Computed values

CO2 (Fddd) | PET-OMAD-S+D3(BJ) (machine-learned potential) | average volume per atom 8.1 Å^3/atom; vs experimental value: CO2 (Pa-3): volume 14.82 Å³/atom (150 K, diffraction)
hexagonal GeSb4Te7 (P-3m1) | r2SCAN+rVV10 | average volume per atom 31.7 Å^3/atom
Li2CdPb (Fm-3m) | PBEsol | density of electronic states g(E) within roughly 0.2 eV on either side of the Fermi level 0.325 states/eV per atom | average v_F 10.71 10⁵ m/s | Hill-averaged shear modulus G_H 18.53 GPa | VRH Young's modulus 47.66 GPa | second-order elastic constant C11 46.33 GPa | second-order elastic constant C12 32.46 GPa
β-silicon nitride (P6_3/m) | vdW-DF-cx | m_e* 0.49 mₑ; vs experimental value: Si3N4 (amorphous): electron mass 0.5 m_e (film, approximate value)
monoclinic Zr2As3PS12 (Pm) | r2SCAN+rVV10 | m_e* 0.87 mₑ
Sn2SiGeSe8 (Pmmm) | PBEsol | heat of formation -0.05 eV per atom
orthorhombic MgCd3Se4 (Amm2) | PBE | average volume per atom 29.1 Å^3/atom
trigonal TaCrN2 (P3m1) | PBE | density of electronic states g(E) within roughly 0.2 eV on either side of the Fermi level 0.471 states/eV per atom | average v_F 3.655 10⁵ m/s | degree of spin polarisation around E_F -0.74 % | maximum spin magnetic moment on a single atom 1.645 μB
orthorhombic NiCdZn2O4 (Amm2) | WC (remark: doubtful: it includes the strain energy of another functional's geometry) | heat of formation -1.12 eV per atom
Ge3SiO8 (P2) | PBE | min. Si–1NN distance 1.795 Å | longest Si bond length in the first coordination shell 1.861 Å
cubic GeTe (Fm-3m) | PET-OMat-S (machine-learned potential) | average volume per atom 27.0 Å^3/atom; vs experimental value: volume 27.16 Å³/atom (diffraction)
W3Se5Te, two-dimensional crystal | PBEsol (remark: doubtful) | m_e* 0.58 mₑ
rhombohedral MgZnW2O6 (R3) | r2SCAN | calculated electronic band gap 0.00 eV
RuCoIr2Si8 (P2/m), -1.5% uniaxial strain along [010] | PBE | a-axis lattice constant 7.048 Å | lattice parameter b 3.826 Å | lattice parameter c 7.067 Å | crystal density 7.202 g/cc | mean nearest-neighbour distance 2.368 Å | min. Ru–1NN distance 2.414 Å
monoclinic CdMnSe2 (Pm) | PET-OMat-S (machine-learned potential) | average volume per atom 27.8 Å^3/atom
trigonal GeSiC2 (P3m1) | PBE | average volume per atom 11.4 Å^3/atom